First-principles data

Task: estimate the PBEsol result for CaMgZn<sub>2</sub>Al<sub>2</sub> intermetallic [P-3m1].
Answer: volume 19.4 Å³/atom

Task: estimate the HSE06 result for barium thallium niobium oxide (Ba<sub>2</sub>TlNbO<sub>6</sub>) [R-3].
Answer: calculated smallest direct gap 3.966 eV

Task: estimate the PET-OMat-S (machine-learned potential) result for TaCoSi [P4/nmm].
Answer: energy relative to the F-43m order 482.7 meV/atom

Q: What does HSE06 give for lithium hexafluorostannate [P-31m] (same cell size and shape as Li<sub>2</sub>PbF<sub>6</sub>)?
A: The calculated smallest direct gap is 7.490 eV.

Q: What does PET-OMAD-S+D3(BJ) (machine-learned potential) give for SnGe<sub>3</sub>P<sub>4</sub> [Pm]?
A: The energy relative to the C2/m order is 5.487 meV/atom.

Q: What does r2SCAN give for molybdic anhydride [Cmcm] (-2% [100] uniaxial strain)?
A: The calculated smallest direct gap is 1.221 eV.
Experimentally, MoO3 (orthorhombic alpha-MoO3, Pnma) has a smallest direct gap of 3.2 eV (nanostructure, diffuse reflectance spectroscopy).

Task: estimate the r2SCAN result for RaCr2Bi2 [I4/mmm] (at 2 GPa).
Answer: density of states within about 0.2 eV of the Fermi level 0.478 states/eV per atom and largest spin moment on one atom 3.955 μB

Task: estimate the r²SCAN+rVV10 result for CoNi<sub>12</sub>Cu<sub>3</sub> intermetallic [P4/mmm].
Answer: density of states within about 0.4 eV of the Fermi level 1.036 states/eV per atom, spin polarisation near the Fermi level -67.42 % and largest spin moment on one atom 2.061 μB

Task: estimate the HSE06 result for Ru<sub>2</sub>In<sub>3</sub>Pb intermetallic [Fmmm].
Answer: density of states within about 0.4 eV of the Fermi level 0.420 states/eV per atom

Q: What does PBEsol give for RuSn2 [Fm-3m]?
A: The calculated band gap is 0.00 eV.

Q: What does SCAN give for Ag<sub>2</sub>GeS<sub>2</sub>Te [Imm2] (+1.5% shear, axes [001] and [100])?
A: The calculated smallest direct gap is 0.308 eV.

Q: What does TASK give for wurtzite magnesium selenide [P6<sub>3</sub>mc] (-2.25% strain along the [11-20] axis, no transverse cell relaxation)?
A: The hole mass (harmonic mean over directions) is 0.763 m_e.

Task: estimate the TASK result for RhNi4 [I4/mmm].
Answer: calculated band gap 0.00 eV

Task: estimate the r²SCAN+rVV10 result for ScTiRu intermetallic [P-62m].
Answer: volume 17.6 Å³/atom

Task: estimate the r²SCAN+rVV10 result for platinum indium tin oxide (PtIn<sub>2</sub>SnO<sub>6</sub>) [R3] (remark: doubtful: it includes the strain energy of another functional's geometry).
Answer: energy of formation -1.33 eV/atom

Task: estimate the PET-OMat-S (machine-learned potential) result for Mn3FePd4 [P4/mmm] (remark: not the ground state).
Answer: lowest optical phonon at the zone centre (negative if imaginary) 64.51 cm⁻¹

Q: What does vdW-DF-cx give for stannite-type copper cadmium tin sulphide (+0.5% [100] uniaxial strain)?
A: The volume is 21.4 Å³/atom.

Task: estimate the r²SCAN+rVV10 result for C<sub>18</sub>H<sub>4</sub>F<sub>4</sub>N<sub>4</sub>S<sub>4</sub> [P-1] (at 1.5 GPa).
Answer: volume 10.9 Å³/atom
Experimentally, C18H4F4N4S4 (P-1) at ambient pressure has a volume of 12.15 Å³/atom (93 K, diffraction).

Task: estimate the mBEEF result for Ga<sub>8</sub>P<sub>2</sub>As<sub>4</sub>BiSb [I-42m] (remark: doubtful: it includes the strain energy of another functional's geometry).
Answer: energy of formation -0.30 eV/atom

Task: estimate the HSEsol result for dimanganese trisulfide [R-3c].
Answer: net moment 0.00 μB/atom

Task: estimate the HSE06 result for MnFePtCo intermetallic [Imm2] (-2.4% [100] uniaxial strain) (remark: doubtful: it relaxed to a cell whose proportions differ from the given one's by over 8%).
Answer: volume 14.0 Å³/atom

Q: What does BEEF-vdW give for strontium copper oxide (Sr<sub>4</sub>CuO<sub>5</sub>) [I4/m]?
A: The calculated band gap is 0.00 eV.

Task: estimate the HSE06 result for Cu<sub>3</sub>P<sub>2</sub>O<sub>8</sub> [P-1] (remark: not the ground state).
Answer: bulk modulus 62 GPa

Task: estimate the HSE06 result for CuPbMg2O4 [Pmm2].
Answer: largest spin moment on one atom 0.696 μB